{"formula": "3C-carborundum", "xc": "r²SCAN", "calculated band gap Eg [eV]": 1.72, "experimental value": "band gap = 2.2 eV (3C, 298 K)"}
{"formula": "In4PN3", "sg": "P-43m, #215", "xc": "GGA-PBEsol", "calculated band gap Eg [eV]": 0.00}
{"formula": "1T-hafnium(IV) selenide", "xc": "HSE", "calculated band gap Eg [eV]": 0.89, "experimental value": "band gap = 1.1 eV"}
{"formula": "marcasite-type RuSb2", "sg": "Pnnm", "case": "(100) surface, 9.0 Å film", "xc": "HSEsol", "calculated band gap Eg [eV]": 0.00, "experimental value": "bulk RuSb2 (marcasite, Pnnm): band gap = 0.29 eV (single crystal, electrical resistivity)"}
{"formula": "Sn4InSb3Se10", "sg": "Pm", "xc": "revPBE", "calculated band gap Eg [eV]": 0.00}
{"formula": "SiO2", "sg": "P6422", "xc": "GGA-PBE", "calculated band gap Eg [eV]": 5.54, "experimental value": "SiO2 (amorphous, fused silica): band gap = 9.0 eV (298 K)"}
{"formula": "t-hafnium(IV) oxide", "xc": "HSE06@PBE", "calculated band gap Eg [eV]": 6.40, "experimental value": "HfO2 (phase not stated): band gap = 6.0 eV"}
{"formula": "SnCdCl4", "sg": "C2/m, #12", "case": "nanosheet, 1-layer-thick film", "xc": "rev-vdW-DF2", "calculated band gap Eg [eV]": 2.99}